First-principles data

compound & symmetry & system & theory & remark & result & experimental value \\
\hline
Rh3Si2 & C2/m & - & hybrid DFT (HSE06) & - & density of states within about 0.4 eV of the Fermi energy 0.195 states/eV per atom & - \\
AuNaRb3ICl2 & Pm, no. 6 & - & hybrid DFT (HSE06) & - & formation energy -1.4 eV/atom & - \\
Sn2PdAg & P4/mmm, no. 123 & - & hybrid DFT (HSE06) & - & formation energy -0.2 eV/atom & - \\
VMo4ZrN6 & R3, no. 146 & - & PET-OMat-S (machine-learned potential) & - & C44 151.7 GPa; Poisson's ratio (Voigt–Reuss–Hill average) 0.291; longitudinal sound velocity v_l (polycrystalline) 7.772 km s⁻¹; polycrystalline transverse sound velocity 4.221 km s⁻¹; Debye temperature (elastic) 647.9 K & - \\
InCu7 & Fm-3m, no. 225 & - & PET-MAD-S 1.6 (machine-learned potential) & without LO-TO splitting & highest phonon wavenumber at q = 0 (without LO–TO splitting) 260 cm^-1 & - \\
KZnP & P63/mmc & on the lattice of RbZnP & SCAN & - & calculated band gap E_g 0.9 eV & - \\
RuRh5 & P4/mmm, no. 123 & - & DFT (r2SCAN) & - & basal-plane resistivity due to electron-phonon scattering at 300 K 7.040 μΩ-cm; ρ_c (phonon-limited, 300 K) 10.08 μΩ-cm; λ_e-ph 0.453; electronic MFP λ_e (T = 300 K) 5.943 nm & - \\
Cu2ZnSnSe2Te2 & Fmm2 & - & hybrid DFT (HSE06) & - & formation energy -0.4 eV/atom & - \\
WNbS2Se2 & P-6m2 & - & DFT (LDA) & - & density of states within about 0.2 eV of the Fermi energy 0.496 states/eV per atom & - \\
Ga2InSb3 & I-4m2, no. 119 & P = 2 GPa & hybrid DFT (HSE06) & - & calculated E_g^dir 0.742 eV & - \\
KRb3F8 & Immm & - & r2SCAN+D3(BJ)-ATM & - & formation energy -1.9 eV/atom & - \\
HfSeTe & P3m1, no. 156 & P = 1.5 GPa & BEEF-vdW & - & atomic volume 28 Å3/atom & - \\
CoGeSi & P21/m, no. 11 & - & DFT (r2SCAN) & - & density of states within about 0.2 eV of the Fermi energy 0.288 states/eV per atom; direction-averaged Drude plasma frequency 3.901 eV; direction-averaged ρλ 17.58 10⁻¹⁶ Ω m² & - \\
cubic perovskite strontium ferrate(IV) & - & uniaxial [001] strain of +1.5% & DFT (r2SCAN) & - & atomic volume 11 Å3/atom & - \\
BiNa2Cs & Pmmn, no. 59 & - & DFT-PBEsol & - & density of states within about 0.2 eV of the Fermi energy 0.141 states/eV per atom & - \\
AgBaSi2P3 & P21/m, no. 11 & constrained to the BaCuSi2P3 lattice & DFT-PBEsol & without LO-TO splitting & highest phonon wavenumber at q = 0 (without LO–TO splitting) 521 cm^-1 & - \\
SnGeSi8 & Cm & - & GFN1-xTB (tight binding) & - & atomic volume 23 Å3/atom & - \\
SrAg4Sb2 & R-3m & - & hybrid DFT (HSE06) & - & atomic volume 24 Å3/atom & volume = 23.19 Å³/atom (295 K, diffraction) \\
TlKSeS & Ima2, no. 46 & - & r2SCAN+D3(BJ) & - & direction-averaged hole mass m_h (harmonic mean) 0.961 m0; E_mix (ref. KTlSe2 and KTlS2, both I4/mcm) 5.709 meV per atom & - \\
KScO2 & P4/nmm & - & vdW-DF-cx & - & atomic volume 16 Å3/atom & - \\
NbZnF6 & P312, no. 149 & P = 5 GPa & DFT-PBEsol & without LO-TO splitting & highest phonon wavenumber at q = 0 (without LO–TO splitting) 618 cm^-1 & - \\
Zn2PdBa & R-3m, no. 166 & +2.4% (0001) biaxial strain & hybrid DFT (HSE06) & - & calculated band gap E_g 0.0 eV & - \\
TaZrSe2Te2 & P3m1, no. 156 & - & rVV10 & - & atomic volume 27 Å3/atom & - \\
ZnSnS2 & P-3m1, no. 164 & - & hybrid DFT (HSE06) & doubtful: it includes the strain energy of another functional's geometry & formation energy -0.4 eV/atom & - \\